| compound | symmetry | system | observed | method | remark | result |
|---|---|---|---|---|---|---|
| orthorhombic Zn₅Ag | Cmmm | - | - | DFT-HSE06 | - | density of states within about 0.2 eV of the Fermi level 0.274 states/eV per atom |
| IrSi2 | Fm-3m | - | - | DFT-PBEsol | - | elastic constant C44 37.11 GPa; Poisson's ratio (Hill average) 0.438; longitudinal speed of sound in a polycrystal 5.052 km/s; transverse speed of sound in a polycrystal 1.675 km/s; elastic Debye temperature 228.9 K |
| tetragonal Li₈Pt | I4/mmm | - | - | DFT-PBEsol | - | density of states within about 0.2 eV of the Fermi level 0.399 states/eV per atom |
| trigonal CdGeTeO₆ | P3̄1m | biaxial ε∥ = -1%, (0001) plane | - | rev-vdW-DF2 | - | volume 12.6 Å³ per atom |
| tetragonal AlCuFe₂C | P4/mmm | - | - | PET-OMat-S (machine-learned potential) | - | energy of formation -0.01 eV per atom |
| trigonal InAl₃S₄F₄ | P3m1 | - | - | GAM | - | hole mass (harmonic mean over directions) 2.244 m_e |
| rock salt erbium phosphide | - | - | - | DFT-PBEsol | not the ground state | volume 21.4 Å³ per atom |
| orthorhombic Cd₃Be₂Se₄Te | Imm2 | - | - | DFT-HSE06 | - | energy of formation -0.68 eV per atom |
| trigonal Pb₂Cu₂YBa | P3̄m1 | - | - | vdW-DF-cx | - | density of states within about 0.2 eV of the Fermi level 0.453 states/eV per atom |
| orthorhombic GaRh₂As | Pmc2₁ | - | - | MACE-MPA-0 (machine-learned potential) | - | volume 15.8 Å³ per atom |
| In3Ag2Co2Sb3 | P3m1 | - | - | DFT-r2SCAN | - | lattice constant a 4.200 Å; lattice constant c 13.94 Å; density 8.140 g/cm³; mean distance to the nearest neighbour 2.670 Å; shortest distance from Ag to its first shell of neighbours 2.680 Å; longest distance from Ag to its first shell of neighbours 3.375 Å |
| monoclinic TiMn₂S₄ | Cm | +1.6% (001) biaxial strain, out-of-plane dimension fixed | - | DFT-r2SCAN | - | mean distance to the nearest neighbour 2.460 Å; shortest distance from S to its first shell of neighbours 2.411 Å; longest distance from S to its first shell of neighbours 2.684 Å |
| Cr3Fe5 | Cmmm | +2% biaxial strain in the (001) plane, other dimensions held | - | mBEEF | doubtful | net moment 0.27 μB per atom |
| rhombohedral Co₄NiGe₂ | R3̄m | biaxial ε∥ = -1.5%, (0001) plane | - | DFT-PBEsol | - | lattice constant a 3.814 Å; lattice constant c 19.18 Å; density 9.067 g/cm³; mean distance to the nearest neighbour 2.331 Å; shortest distance from Co to its first shell of neighbours 2.325 Å; longest distance from Co to its first shell of neighbours 2.732 Å |
| MnC18N5H16O4 | P-1 | - | - | r²SCAN+rVV10 | - | net moment 0.09 μB per atom |
| Ba2ZnBi2 | Ibam | -1.2% uniaxial strain along [010] | unstrained Ba2ZnBi2 (Ibam): volume 36.96 Å³/atom (200 K, diffraction) | DFT-PBEsol | - | volume 36.1 Å³ per atom |